We ran GGA-PBE on BaCd3O4 (Pm-3m, no. 221) (remark: doubtful) and found that its mean density of states in a window of roughly ±0.4 eV centred on EF is 0.117 states/eV per atom.

When a neutral missing titanium atom in TiO2 (P6422, no. 181) (27-atom cell, O-rich) is calculated with GGA-PBEsol, the energy of formation is 5.07 eV.

When SnSi2O6 (C2/c, no. 15) is calculated with rigid-ion Morse (force field), the cell volume per atom is 12.2 Å³/atom.

We ran PBEsol+D3(BJ) on Zn3CdS4 (P-43m) and found that its bulk elastic modulus is 80 GPa.

We ran GGA-PBEsol on the (11-20) surface of Cd2PCl (R3m) (4.3 Å film) and found that its ionization potential (IP) is 5.74 eV.

When ferroelectric LiNbO3(11-20) (10.4 Å film) is calculated with DFT-LDA, the ionization potential (IP) is 6.86 eV.

When Ga2PAs(11-20) (P3m1, no. 156) (5.9 Å film) is calculated with GGA-PBEsol, the ionization potential (IP) is 5.46 eV.

We ran GGA-PBEsol on δ-WN(11-20) (P-6m2, no. 187) (5.7 Å film) and found that its specific surface energy is 2.02 J/m².

We ran GGA-PBE on SnSiO4 (I41/amd) and found that its cell volume per atom is 11.0 Å³/atom.

In the lab, Y2C (R-3m) shows a work function of 2.9 eV (polycrystal, photoelectron spectroscopy). We ran DFT-LDA on Y2C electride(11-20) (5.3 Å film) and found that its electron work function is 3.14 eV.

When SnGe2SiO8 (Pm, no. 6) is calculated with GGA-PBEsol, the cell volume per atom is 9.7 Å³/atom.

We ran SevenNet-0 (machine-learned potential) on CaF2-type NiSi2(110) (7.7 Å film) and found that its specific surface energy is 0.86 J/m².

We ran DFT-LDA on Ni2AuAlSb2 (R3m, no. 160) and found that its mean density of states in a window of roughly ±0.2 eV centred on EF is 0.405 states/eV per atom.

Measurements on Si3N4 (P63/m) find a formation enthalpy of -828 kJ/mol (powder, 298.15 K, fluorine combustion calorimetry). When beta-Si3N4 is calculated with PBE+D3(BJ) (remark: doubtful: it includes the strain energy of another functional's geometry), the ΔEf is -1.21 eV per atom.

We ran GGA-PBEsol on InAlPAs(11-20) (P3m1, no. 156) (4.1 Å film) and found that its electron affinity (EA) is 3.72 eV.

We ran DFT-LDA on substitutional phosphorus on the oxygen site (site 1 of 3) in SeO2 (Pmc21, no. 26) (1 in 16) and found that its total spin magnetic moment of the cell is 1 μ_B and its highest spin moment of any atom is 0.235 μ_B.

We ran RPBE+D3 on R8 Sn(11-20) (18.3 Å film, hydrogen-capped) (remark: doubtful) and found that its electron work function is 4.12 eV.

When substitutional fluorine on the oxygen site (site 2 of 2) in GeSiO4 (C2221, no. 20) (1 in 16) is calculated with GGA-PBE, the unit-cell edge length a is 7.478 Å, the lattice constant b is 7.131 Å, the lattice parameter c is 7.379 Å, the average bond length at the dopant site (2 nearest neighbors) is 2.107 Å and the change in average atomic volume is 6.915 %.

When As substituting for Ge (next to 1 C) in Ge3Si2C (Cm) (1 in 18) is calculated with GGA-PBEsol, the substitutional energy is 0.46 eV.

When a 2D sheet of HfZrO4 (C2/m, no. 12) (1 layer) is calculated with rev-vdW-DF2, the cleaving energy is 0.29 J/m².

We ran PET-MAD-S 1.6 (machine-learned potential) on TaNbSe3 (P21/m, no. 11) and found that its cell volume per atom is 20.7 Å³/atom.

When CuPt-ordered GaAlAs2(11-20) (10.1 Å film) is calculated with GGA-PBEsol, the theoretical band-gap energy is 0.69 eV.

We ran GGA-PBE on TiSiO4 (Pmn21, no. 31) and found that its cell volume per atom is 9.4 Å³/atom.

We ran PBE+D3(BJ) on substitutional lithium on the sodium site in antifluorite Na2O (1 in 32) and found that its substitutional energy is -0.45 eV.

We ran BLYP on D03 Fe3Si(110) (3.9 Å film) and found that its electron work function is 4.16 eV.

When Sn substituting for Ga in CuGaTi2O6 (R3) (1 in 4) is calculated with GGA-PBE, the total spin magnetic moment of the cell is 0.997 μ_B and the highest spin moment of any atom is 0.191 μ_B.

We ran SevenNet-0 (machine-learned potential) on a neutral hydrogen interstitial in SiGe (R-3m, no. 166) (52-atom cell, Ge-rich) and found that its energy of formation is 0.79 eV.

When neutral antisite aluminum on the phosphorus sublattice (site 4 of 6) in GaAlP2 (P3m1, no. 156) (36-atom cell) is calculated with GGA-PBEsol, the mean radial displacement of the defect's first coordination shell (positive outward) is 0.147 Å and the greatest distance moved by any host atom is 0.165 Å.

When neutral antisite niobium on the tantalum sublattice in TaNbC2 (P4/mmm, no. 123) (32-atom cell, from the pure elements) is calculated with MACE-MPA-0 (machine-learned potential), the energy of formation is 0.15 eV.

As measured, Al0.2In0.8P (P63mc) has a band gap of 1.8 eV (nanostructure, 300 K, broad cathodoluminescence peak assigned to the shell). We ran HSE on In4AlP5 (Cm, no. 8) and found that its theoretical widest gap in the density of states around EF is 1.749 eV and its theoretical energy gap between occupied and unoccupied states is 1.749 eV.

When Si5C (I-4m2, no. 119) is calculated with PBEsol+D3(BJ), the mean density of states in a window of roughly ±0.2 eV centred on EF is 0.057 states/eV per atom.

When a sheet of HfTiTe4 is calculated with GGA-PBEsol, the unit-cell edge length a is 3.764 Å, the lattice constant b is 6.579 Å and the geometric thickness (center to center of the outermost atoms) is 3.573 Å.